formula & symmetry & case & functional & remark & result & observed \\
\hline
Lu2O3 & #63 & - & DFT (PBEsol) & - & strong optical absorption onset E_onset at 10 μm⁻¹ 3.761 eV; power reflection coefficient at 589 nm 16.01 %; index of refraction n for 589 nm light 2.334; extinction coefficient κ (λ = 589 nm) 0.000; index of refraction n for 193 nm light 2.798; extinction coefficient κ (λ = 193 nm) 0.887 & Lu2O3 (C, Ia-3): refractive index 1.927 (at 589 nm) \\
In7NAs3Bi3 & #160 & - & r2SCAN meta-GGA & - & density ρ 6.486 g/cm^3; average nearest-neighbor distance ⟨dNN⟩ 2.619 Å; lattice parameter a 4.383 Å; c-axis length 77.08 Å; mean Bi-site bond distance (CN = 4) 2.859 Å & - \\
Ag2ZnCl4 & #39 & - & DFT (PBEsol) & - & mean atomic volume 24.6 Å³ per atom & - \\
WTeO6 & #191 & +2.4% biaxial strain in the (11-20) plane & PET-OMat-S (machine-learned potential) & - & strain-induced change in total energy 20.10 meV atom⁻¹; average in-plane stress (σxx + σyy)/2 (tensile > 0) 8.312 GPa & - \\
Ag3CuSe2 & #155 & - & TPSS & doubtful: it includes the strain energy of another functional's geometry & ΔEf 0.01 eV atom⁻¹ & - \\
Zr3Ti3GaBi2 & #189 & +2.4% biaxial strain in the (0001) plane & DFT (PBEsol) & - & computed Eg 0.00 eV & - \\
hcp Fe & - & +2% uniaxial strain along [1-100] & HSE06 hybrid DFT & - & computed Eg 0.00 eV & unstrained Fe (Im-3m): band gap 0 eV (a metal, no gap) \\
Fe13Ir3 & P4/mmm & - & r2SCAN meta-GGA & - & density of states within about 0.4 eV of the Fermi energy 0.541 states/eV per atom; spin polarisation near the Fermi level -33.21 %; largest atomic spin magnetic moment 2.985 μB & - \\
chalcopyrite CuBSe2 & - & - & HSE06 hybrid DFT & - & lattice parameter a 5.322 Å; c-axis length 9.578 Å; density ρ 5.688 g/cm^3; average nearest-neighbor distance ⟨dNN⟩ 2.160 Å; shortest bond length from Se to its first coordination sphere 2.078 Å; longest Se bond length in the first coordination shell 2.078 Å & - \\
Pb3SeOI2 & #8 & - & DFT (PBEsol) & - & computed Eg 1.24 eV & - \\
TiRhCoCd & #216 & - & DFT (PBEsol) & - & mean atomic volume 14.2 Å³ per atom & - \\
Zn2Si2As3P & #5 & - & evGW0@r²SCAN & - & computed Eg 1.74 eV & - \\
MgCdRh8Zn4Ge2 & #139 & - & HSE06 hybrid DFT & - & computed Eg 0.00 eV & - \\
SrPbSn2O6 & #121 & - & evGW0@r²SCAN & - & computed Eg 3.68 eV & - \\
Co2GaGe & #225 & - & SCAN & - & mean atomic volume 11.7 Å³ per atom & - \\
NbW4Mo2 & #8 & -1.5% biaxial strain in the (001) plane & r2SCAN meta-GGA & - & lattice parameter a 18.04 Å; b-axis length 4.432 Å; c-axis length 2.794 Å; density ρ 15.25 g/cm^3; average nearest-neighbor distance ⟨dNN⟩ 2.704 Å; shortest bond length from W to its first coordination sphere 2.689 Å & - \\
HgSbAs & #156 & - & rev-vdW-DF2 & - & ΔEf 0.05 eV atom⁻¹ & - \\
Ta5W2 & C2/m & - & DFT (PBEsol) & - & K0 233 GPa & - \\
LiCuPb2Cl6 & #146 & - & SevenNet-l3i5 (machine-learned potential) & - & lowest zone-center optical phonon frequency (negative if imaginary) 36.49 cm⁻¹ & - \\
CoNi4Ru2Si4 & #156 & - & PET-OMat-S (machine-learned potential) & - & VRH shear modulus G 42.66 GPa; E_VRH 119.7 GPa; c11 298.6 GPa; c12 206.9 GPa; c13 139.9 GPa; c33 295.6 GPa & - \\
F & Cmce & - & DFT-LDA & - & mean atomic volume 10.8 Å³ per atom & - \\
Cr3Nb4N7 & #166 & at 6 GPa & r2SCAN meta-GGA & - & lattice parameter a 3.023 Å; c-axis length 52.44 Å; density ρ 7.511 g/cm^3; average nearest-neighbor distance ⟨dNN⟩ 2.137 Å; mean Cr-site bond distance (CN = 6) 2.101 Å & - \\
Y3Fe2B2N3 & #139 & no spin & MS1 & doubtful: it includes the strain energy of another functional's geometry & energy relative to the ferromagnetically initialized state 362.9 meV per Fe atom & - \\
alpha-Ti3C2Si & - & +2% biaxial strain in the (10-10) plane & r2SCAN meta-GGA & - & mean atomic volume 12.4 Å³ per atom & unstrained Ti3C2Si (P63/mmc): volume 12.06 Å³/atom (diffraction) \\